Simulation summary

When CaAl2Si2O8 (P21) is measured, the refractive index is 1.578 (svyatoslavite, at 589 nm, middle principal value). At the r2SCAN meta-GGA level, CaAl2Si2O8 (P21) shows a refractive index for light polarized at θ = 86° from z and φ = 180° from x of 1.554, a refractive index for light polarized at θ = 4° from z and φ = 0° from x of 1.587 and a refractive index for light polarized along the b axis of 1.588.

According to r2SCAN meta-GGA, WMoS₄ (P6̄m2) has a n_o of 3.731 and a refractive index for polarisation parallel to the c-axis of 2.367.

Experiment gives BaB4O7 (P21/c) a refractive index of 1.666 (powder, at 589 nm, greatest principal value, grain immersion in white light) and a refractive index of 1.594 (powder, at 589 nm, least principal value, grain immersion in white light). At the r2SCAN meta-GGA level, BaB₄O₇ (barium tetraborate) (Pmn2₁) shows a refractive index for light polarized along the a axis of 1.777, a refractive index for light polarized along the b axis of 1.779 and a refractive index for polarisation parallel to the c-axis of 1.777.

According to r2SCAN and r2SCAN+rVV10, AgGaGeSe₄ (I4̄) has a n_o of 2.774 and a refractive index for polarisation parallel to the c-axis of 2.783.

At the r2SCAN meta-GGA level, BaZrGe₂O₇ (C2) shows a refractive index for light polarized at θ = 25° from z and φ = 180° from x of 1.856, a refractive index for light polarized along the b axis of 1.876 and a refractive index for light polarized at θ = 65° from z and φ = 0° from x of 1.912.

According to r2SCAN and r2SCAN+rVV10, Se₂S (C2) has a refractive index for light polarized along the b axis of 2.491, a refractive index for light polarized along the a axis of 2.681 and a refractive index for polarisation parallel to the c-axis of 3.344.

In experiments on ZnGeP2 (I-42d), the refractive index is 3.1666 (single crystal, at 1600 nm, in the basal plane) and the refractive index is 3.3915 (at 800 nm, along c, prism). At the r2SCAN meta-GGA level, chalcopyrite zinc germanium phosphide shows a n_o of 3.239 and a refractive index for polarisation parallel to the c-axis of 3.277.

According to r2SCAN and r2SCAN+rVV10, W₂TeSe₃ (P3m1) has a n_o of 3.937 and a refractive index for polarisation parallel to the c-axis of 2.606.

At the r2SCAN meta-GGA level, Ca₄Zn₃F₁₄ (P6̄2m) shows a n_o of 1.543 and a refractive index for polarisation parallel to the c-axis of 1.533.

According to r2SCAN meta-GGA, Mg₂CdTeSe₂ (Cmc2₁) has a refractive index for light polarized along the a axis of 2.266, a refractive index for light polarized along the b axis of 2.260 and a refractive index for polarisation parallel to the c-axis of 2.288.

At the r2SCAN meta-GGA level, Ba₂MgBiSb (Cmc2₁) shows a refractive index for light polarized along the a axis of 3.116, a refractive index for light polarized along the b axis of 3.013 and a refractive index for polarisation parallel to the c-axis of 3.051.

At the r2SCAN meta-GGA level, TeSe₅ (C2) shows a refractive index for light polarized along the b axis of 3.296, a refractive index for light polarized at θ = 81° from z and φ = 180° from x of 3.309 and a refractive index for light polarized at θ = 9° from z and φ = 0° from x of 4.095.

According to r2SCAN meta-GGA, HfZrO₄ (HZO) (I4₁md) has a n_o of 2.083 and a refractive index for polarisation parallel to the c-axis of 2.210.

In experiments on GaPO4 (P3121), the refractive index is 1.599 (single crystal, in the basal plane) and the refractive index is 1.611 (single crystal, along c). According to r2SCAN meta-GGA, α-cristobalite gallium phosphate has a refractive index for light polarized along the a axis of 1.571, a refractive index for light polarized along the b axis of 1.568 and a refractive index for polarisation parallel to the c-axis of 1.562.

At the r2SCAN meta-GGA level, gamma-lithium thiophosphate shows a refractive index for light polarized along the a axis of 1.960, a refractive index for light polarized along the b axis of 1.957 and a refractive index for polarisation parallel to the c-axis of 1.980.

According to r2SCAN meta-GGA, ZrAsO₄ (Cm) has a refractive index for light polarized along the b axis of 1.859, a refractive index for light polarized at θ = 3° from z and φ = 0° from x of 1.877 and a refractive index for light polarized at θ = 87° from z and φ = 180° from x of 2.020.

At the r2SCAN meta-GGA level, AgCNH2S2 (I-42d) shows a n_o of 2.284 and a refractive index for polarisation parallel to the c-axis of 2.158.

At the r2SCAN and r2SCAN+rVV10 level, Hg₂BeTe₃ (Cmc2₁) shows a refractive index for light polarized along the a axis of 3.223, a refractive index for light polarized along the b axis of 3.233 and a refractive index for polarisation parallel to the c-axis of 3.146.

According to r2SCAN meta-GGA, Cu₂InBS₄ (I4̄) has a n_o of 2.772 and a refractive index for polarisation parallel to the c-axis of 2.793.

According to r2SCAN meta-GGA, SeF (P1) has a refractive index for light polarized at θ = 55° from z and φ = 92° from x of 1.850, a refractive index for light polarized at θ = 36° from z and φ = −81° from x of 1.868 and a refractive index for light polarized at θ = 86° from z and φ = −175° from x of 2.595.

At the r2SCAN and r2SCAN+rVV10 level, SeS₂ (selenium disulfide) (P1) shows a refractive index for light polarized at θ = 88° from z and φ = 174° from x of 2.053, a refractive index for light polarized at θ = 88° from z and φ = −96° from x of 2.307 and a refractive index for light polarized at θ = 3° from z and φ = 40° from x of 2.448.

In experiments on Ca2MgSi2O7 (P-421m), the refractive index is 1.632 (åkermanite, single crystal, at 589 nm, in the basal plane, synthetic) and the refractive index is 1.64 (åkermanite, at 589 nm, along c, synthetic). According to r2SCAN meta-GGA, akermanite dicalcium magnesium disilicate has a n_o of 1.656 and a refractive index for polarisation parallel to the c-axis of 1.664.

According to r2SCAN and r2SCAN+rVV10, MgCd₄Se₅ (R3m) has a n_o of 2.447 and a refractive index for polarisation parallel to the c-axis of 2.424.

According to r2SCAN meta-GGA, Lu(CH₃ON)₂(HCO₂)₃ (C2) has a refractive index for light polarized at θ = 71° from z and φ = 180° from x of 1.581, a refractive index for light polarized along the b axis of 1.620 and a refractive index for light polarized at θ = 19° from z and φ = 0° from x of 1.627.

According to r2SCAN meta-GGA, Ca₃ZnO₄ (Pmn2₁) has a refractive index for light polarized along the a axis of 1.835, a refractive index for light polarized along the b axis of 1.824 and a refractive index for polarisation parallel to the c-axis of 1.845.

At the r2SCAN meta-GGA level, Sr₂ZnSbAs (Cmc2₁) shows a refractive index for light polarized along the a axis of 3.197, a refractive index for light polarized along the b axis of 2.882 and a refractive index for polarisation parallel to the c-axis of 2.945.

According to r2SCAN meta-GGA, BaAgIrF₆ (P312) has a n_o of 1.604 and a refractive index for polarisation parallel to the c-axis of 1.536.

According to r2SCAN meta-GGA, Y6MgSi2S14 (P3) has a n_o of 2.524 and a refractive index for polarisation parallel to the c-axis of 2.538.

At the r2SCAN meta-GGA level, BeP₂ (beryllium diphosphide) (P4₁2₁2) shows a n_o of 2.944 and a refractive index for polarisation parallel to the c-axis of 2.835.

According to r2SCAN meta-GGA, Ba4Ti3O10 (Fmm2) has a refractive index for light polarized along the a axis of 2.254, a refractive index for light polarized along the b axis of 2.249 and a refractive index for polarisation parallel to the c-axis of 2.196.

Experimentally, LaSc3(BO3)4 (phase not stated) has a refractive index of 1.8272 (single crystal, at 1000 nm, along y). At the r2SCAN meta-GGA level, trigonal lanthanum scandium borate shows a n_o of 1.899 and a refractive index for polarisation parallel to the c-axis of 1.812.

According to r2SCAN meta-GGA, AgIn4AlSe8 (P-42m) has a n_o of 2.632 and a refractive index for polarisation parallel to the c-axis of 2.620.